Experimentally, unstrained NbAs2 (C2/m) has a volume of 18.01 Å³/atom (295 K, diffraction). With DFT (r2SCAN), we obtain for NbAs2 in C2/m (+0.5% biaxial strain in the (001) plane) an atomic volume of 18.3 Å3/atom.
Calculations on CaMgZn2Al in I-4m2 (-1.5% biaxial strain in the (001) plane) with r²SCAN+D3(BJ)-ATM yield an atomic volume of 19.9 Å3/atom.
With DFT (PBEsol), we obtain for Ti4IrAu in P4/mmm an atomic volume of 15.8 Å3/atom.
Calculations on SrMg7O8 in P3m1, No. 156 with rigid-ion Morse (force field) yield an atomic volume of 13.2 Å3/atom.
With MS2, we obtain for CsRbLi4BiSb in Pmm2, No. 25 an atomic volume of 31.5 Å3/atom.
Calculations on CaLaRu2Sn2 in P4mm, No. 99 (+3% (001) biaxial strain) with DFT (PBEsol) yield an atomic volume of 24.7 Å3/atom.
Calculations on NbMo2Se2Te4 in P3m1 (at 3 GPa) with r²SCAN+rVV10 yield an atomic volume of 23.5 Å3/atom.
Calculations on Nb6CN2 in P-31m, No. 162 with MS-PBEl yield an atomic volume of 13.6 Å3/atom.